Calculations on a (001) surface slab of chromium monoboride (CrB) (thickness ~7 Å, Fe replacing the outermost Cr atoms) with GGA-PBE yield a magnetization M of 0.38 Bohr magnetons per atom. Calculations on the α-divanadium pentoxide (010) surface (Pmmn) (t_film = 5.8 Å) with GGA-PBEsol yield an EA of 5.07 eV. In the lab, V2O5 (Pmmn) shows an electron affinity of 6.46 eV. Calculations on a neutral S vacancy (site 2 of 2) in Sn2S3Se (Ima2) (24-atom cell) with HSE06@PBE yield a computed largest gap near EF of 1.016 eV and a computed electronic gap between occupied and empty levels of 1.016 eV. Calculations on the (100) face of palladium nickel gallium arsenide PdNiGaAs (Pmn2_1) (t_film = 3.5 Å) with GGA-PBEsol yield a workfunction of 4.52 eV. With GGA-PBE, we obtain for the indium gallium arsenide InGa5As6 (Cm) a lattice constant a of 21.35 Å, a b of 4.104 Å, a c-axis lattice parameter of 6.761 Å and an angle β between the conventional lattice vectors a and c of 90.00 °. Calculations on a neutral missing N atom (next to 3 Si) in ordered Ge1.5Si1.5N4 (P-6) (relative to the pure elements, supercell of 28 atoms) with GGA-PBEsol (remark: doubtful) yield an energy of formation of 5.69 eV. Calculations on SnMgSi2O6 (C2/c) with HSE06@PBE yield a computed bandgap of 4.32 eV. With r2SCAN+D3(BJ)-ATM, we obtain for the ordered Cd0.5Hg0.5BeS2 (11-20) surface (P3m1) (t_film = 3.7 Å) (remark: doubtful: it includes the strain energy of another functional's geometry) a specific surface energy of 0.25 J m-2. Calculations on TaCo2Al (P4/mmm) with r²SCAN yield a mean density of states in a window of roughly ±0.2 eV centred on EF of 0.646 states/eV per atom and a mean magnitude of the group velocity on the Fermi surface of 4.041 10⁵ m/s. With LDA, we obtain for the intermetallic YSn3 (111) surface (Pm-3m) (t_film = 10.6 Å) a ⟨dNN⟩ of 3.109 Å, a distance between the top and bottom atomic planes of the slab of 8.122 Å and a smallest interatomic separation of 3.063 Å. With r2SCAN+rVV10, we obtain for As substituting for Ge (next to 3 Ge and 1 Si) in Ge5SiC2 (P3m1) (1 in 20) (remark: doubtful: it includes the strain energy of another functional's geometry) an energy of substitution of 0.33 eV. Calculations on Co6TiSi3Ge3 (P3m1) with LDA (VWN) yield a magnetization M of 0.00 Bohr magnetons per atom. With MACE-MPA-0+D3(BJ) (machine-learned potential), we obtain for BiSbTe3 (R3m) a volume of 32.7 Å³/atom. Calculations on S-site Cl in nickel antimonide sulfide (NiSbS) (P2_13) (substitution level 1/8) with GGA-PBEsol yield an energy of substitution of 0.54 eV. Calculations on the ordered InAs0.5Sb0.5 (11-20) surface (P3m1) (t_film = 4.4 Å) with MS2 yield a computed Eg (direct) of 1.607 eV. In the lab, InAs0.5Sb0.5 (alloy, zinc blende, F-43m) shows a band gap of 0.11 eV (film, 5 K, magneto-infrared transmission). Calculations on the (11-20) face of tantalum mercury sulfide TaHgS2 (R-3m) (t_film = 6.6 Å) with GGA-PBEsol yield a workfunction of 4.96 eV. With GGA-PBEsol, we obtain for Al-site Pb (site 3 of 3) in ordered In0.5Al1.5O3 (R3) (substitution level 1/12) a computed largest gap near EF of 1.770 eV and a computed electronic gap between occupied and empty levels of 0.000 eV. Calculations on La3ScO6 (R3) with AM05 yield a me* of 0.83 m0. With LDA, we obtain for ordered Sc0.5In0.5N (C2) a computed largest gap near EF of 1.640 eV and a computed electronic gap between occupied and empty levels of 1.640 eV. Calculations on Al6PN5 (Cm) with LDA yield a computed bandgap of 1.42 eV. With GGA-PBE, we obtain for the B4 zinc monoxide (10-10) surface (t_film = 11.2 Å) a specific surface energy of 1.06 J m-2. Calculations on a (001) film of MgPt2Al (about 10 Å thick (on the ordered crystal's own axes), with Ag for the outermost Mg) with optB88-vdW (remark: doubtful) yield a mean density of states in a window of roughly ±0.2 eV centred on EF of 0.325 states/eV per atom. With r²SCAN, we obtain for Ni-site Ir in epsilon-FeSi-type nickel monosilicide (substitution level 1/16) an energy of substitution of -0.48 eV. With GGA-PBE, we obtain for ordered Ge0.5Si3Sn0.5C3 (Cm) a lattice constant a of 5.586 Å, a b of 3.225 Å and a c-axis lattice parameter of 19.44 Å.